DFT results

Task: estimate the PET-MAD-S 1.6 (machine-learned potential) result for Hf2S7SeSn2 [P1, no. 1] (+1.5% biaxial strain in the (001) plane).
Answer: mean atomic volume 21.3 Å3/atom

As measured, SiC (P63mc) has a volume of 10.36 Å³/atom (6-layer polytype, diffraction).
Task: estimate the PBE result for 6H-SiC [P63mc].
Answer: mean atomic volume 10.5 Å3/atom

Task: estimate the PET-OMAD-S (machine-learned potential) result for C2TaTi [C2/m, no. 12] (+2.25% uniaxial strain along [001]).
Answer: mean atomic volume 10.5 Å3/atom

Q: What does PET-OMAD-S (machine-learned potential) give for CdCuS2 [C2/m, no. 12]?
A: The mean atomic volume is 18.6 Å3/atom.

Q: What does PBE give for zinc-blende CSn [F-43m, no. 216] (at 12 GPa)?
A: The mean atomic volume is 15.2 Å3/atom.

Q: What does PBE+D3(BJ) give for N2SiZn [R3m, no. 160]?
A: The mean atomic volume is 10.5 Å3/atom.

Q: What does PBE+D3(BJ) give for CdGa2SnO6 [P-3m1] (+1% biaxial strain in the (0001) plane)?
A: The mean atomic volume is 12.4 Å3/atom.

Experiment gives O2Si (P3121) a volume of 12.58 Å³/atom (diffraction).
Q: What does PBE give for O2Si [Fddd, no. 70]?
A: The mean atomic volume is 14.1 Å3/atom.